DFT results

PtCoO₂ delafossite, -0.75% (0001) biaxial strain by PBE -> lattice constant a 2.831 Å, lattice constant c 17.98 Å, density 11.41 g/cm³, mean distance to the nearest neighbour 1.934 Å, shortest distance from Co to its first shell of neighbours 1.908 Å, longest distance from Co to its first shell of neighbours 1.908 Å [experiment: unstrained PtCoO2 (delafossite, R-3m): a = 2.82, c = 17.8 Å]
CoNiSe2 (P-3m1), +2% biaxial strain in the (0001) plane by PBEsol -> volume 14.7 Å³ per atom
delta′-niobium mononitride by r2SCAN -> formation energy -1.36 eV per atom [experiment: NbN (phase not stated): formation enthalpy -237.7 kJ/mol (298 K)]
Lu4AlNbO10 (Cc), +4.5% biaxial strain in the (001) plane, other dimensions held by r²SCAN+D3(BJ) -> hole mass (harmonic mean over directions) 6.567 m_e